Computed values

* Cs2HF [P4/mmm]: LDA volume per atom 25.6 A^3/atom
* wurtzite ZnS [P63mc]: r2SCAN volume per atom 19.6 A^3/atom; vs lab value: volume 19.81 Å³/atom (diffraction)
* BP [P63/mmc]: GFN1-xTB (tight binding) (remark: doubtful: it relaxed to a cell whose proportions differ from the given one's by over 8%) volume per atom 10.7 A^3/atom; vs lab value: BP (F-43m): volume 11.77 Å³/atom (diffraction)
* cubic Mg2Sn: PET-OMAD-S (machine-learned potential) volume per atom 25.5 A^3/atom; vs lab value: volume 25.80 Å³/atom (diffraction)